Formula	Space group	Case	Functional	Remark	Result	experiment
ScIrSi3	I4mm	-	PBEsol	-	ΔH_f -0.7 eV per atom	-
Lu2Si2O7	P21/m	-	r2SCAN	-	static dielectric constant κ 9	-
In2AlSbAs2	I-4m2	-1% isotropic strain within the (001) plane	PET-OMat-S (machine-learned potential)	-	E_strained − E_unstrained 1.255 meV atom⁻¹; average in-plane normal stress (+ tensile, − compressive) -0.689 GPa	-
NaLiNbO2	P3m1	at 5 GPa	PBE	-	ΔV/V_0 -7.102 %	-
B20 cobalt monosilicide	-	-	PBE	-	V/N 11 Å³ per atom	-
GeSi3O8	C2	-1.6% isotropic strain within the (001) plane	MACE-MPA-0 (machine-learned potential)	-	E_strained − E_unstrained 1.362 meV atom⁻¹; average in-plane normal stress (+ tensile, − compressive) -0.876 GPa	-
CdZn3O4	P-43m	-	PBE	-	ΔH_f -1.3 eV per atom	-
Ti2TaVSi4	Pmmm	-1.2% uniaxial strain along [100]	PET-OMat-S (machine-learned potential)	-	E_strained − E_unstrained 0.915 meV atom⁻¹; uniaxial tensile stress (negative in compression) -1.655 GPa	-
Al4PAs3	I-42m	-	PBE	-	calculated energy gap 1.4 eV	-
ErFeSn	P-62m	-	PBE	-	V/N 20 Å³ per atom	-
YScTe2	R-3m	-	SevenNet-0 (machine-learned potential)	-	C44 40.10 GPa; Hill-averaged Poisson ratio 0.341; polycrystalline longitudinal sound velocity 3.825 km/s; shear sound speed (polycrystalline) 1.878 km/s; Debye temperature derived from elastic moduli 208.0 K	-
corundum (aluminum oxide)	-	at 2 GPa	SevenNet-l3i5 (machine-learned potential)	-	V/N 9 Å³ per atom	Al2O3 (R-3c) at ambient pressure: volume 8.47 Å³/atom (diffraction)
Mo4S3O5	-	ultrathin sheet	PBEsol	doubtful	EA 4.4 eV	-
InGaS3	R3c	-	PBE	-	lattice parameter a 6.444 Å; c-axis lattice parameter 17.30 Å; crystallographic density D_x 4.496 g/cm^3; average nearest-neighbor distance 2.455 Å	-
Nb2CSi	Pmmn	at 8 GPa	r2SCAN	-	V/N 14 Å³ per atom	-
Sc5InN6	P2/m	+2% uniaxial strain along [010]	PW91	-	calculated energy gap 0.5 eV	-